Calculated properties

r²SCAN predicts that anti-bixbyite Mg₃As₂ (ISPIN = 1) has a volume per atom of 24 Å³/atom. In the lab, Mg3As2 (Ia-3) shows a volume of 23.43 Å³/atom (diffraction). r²SCAN with spin-orbit coupling, by independent particles and with the shift to HSE06's gap, where absorption reaches 1 per μm gives BiZn₂VO₆ (No. 2) (gap: HSE06, wavelength: 589, thickness: 500) a photon energy at which the absorption coefficient reaches 1 μm⁻¹ with spin-orbit coupling of 4.05 eV. r²SCAN+rVV10 gives Mg₈Cd₁₆Zn₇CoSe₃₂ (No. 82) (remark: the magnetic order is undecided) a highest magnetic moment on any atom of 2.40 μ_B, a μ0M of 0.02 T and an energy advantage of parallel spin alignment over the best alternative arrangement of 0.0 meV per magnetic atom. r²SCAN+rVV10 gives Sc₄SbTe₄ (No. 12) a modulus of elasticity in shear of 35 GPa and a Young modulus of 86 GPa. the study of doping limits (r²SCAN, against HSE06's band edges) gives fergusonite YNbO₄ a depth of the n-type pinning level below the bottom of the conduction band of 0.43 eV and an E_pin(p-type) − E_VBM of 1.25 eV. HSE06+D3 gives MgBeTe2 (I-42d) a calculated minimum direct band gap of 2.69 eV, a calculated fundamental gap including spin–orbit effects of 2.41 eV, a calculated density of 4.59 g/cm3 and an energy relative to competing phases of 70 meV atom⁻¹. r²SCAN+rVV10 predicts that GeSb₄Te₄ (No. 164) has a calculated density of 6.40 g/cm3, an energy relative to competing phases of 23 meV atom⁻¹, a cohesive energy of 2.88 eV atom⁻¹ and a density of states at the Fermi level of 0.03 per eV per atom. When GeSb4Te4 (trigonal) is measured, the density is 6.507 g/cm³ (calculated from X-ray cell). r²SCAN+rVV10 gives Cu₂MgSn₃S₈ (No. 166) a modulus of elasticity in shear of 38 GPa and a Young modulus of 98 GPa. r²SCAN+rVV10 predicts that LiCa2Cu2 (Cmmm) has a volume per atom of 24 Å³/atom. r²SCAN predicts that Pr₂O₂Te (No. 139) has a volume per atom of 22 Å³/atom. In the lab, it shows a volume of 21.16 Å³/atom (diffraction). r²SCAN+rVV10 gives Hf₂Te₃ (No. 148) a calculated density of 8.91 g/cm3, an energy relative to competing phases of 11 meV atom⁻¹, a cohesive energy of 5.08 eV atom⁻¹ and a density of states at the Fermi level of 0.37 per eV per atom. r²SCAN gives B-Nb₂O₅ (No. 15) a bulk elastic modulus of 122 GPa. r²SCAN predicts that MnSn4 (I4/mmm) has a calculated density of 6.90 g/cm3, an energy relative to competing phases of 70 meV atom⁻¹, a cohesive energy of 3.21 eV atom⁻¹ and a density of states at the Fermi level of 0.39 per eV per atom. r²SCAN predicts that Hf₂TiN₂ (No. 166) has a Wulff-shape surface energy Σγ_hkl A_hkl/ΣA_hkl of 1.641 J/m2, a proportion of the equilibrium particle surface occupied by the dominant facet type of 97 %, a flatness of the minimum-surface-energy crystal shape of 1, a particle elongation (Gibbs–Wulff construction) of 1.14, a sphericity Ψ of the equilibrium particle shape of 0.82 and an E_form (5 nm NP) of -1.370 eV atom⁻¹. r²SCAN gives the (103) surface of Sc2ZrN3 (Immm) (remark: on (103), with the saddle 0.58 eV below the gas) a dissociative adsorption barrier of gas-phase H₂O (r2SCAN) of 0.00 eV. r²SCAN gives NaNi₃O₆ (No. 12) a volume per atom of 11 Å³/atom.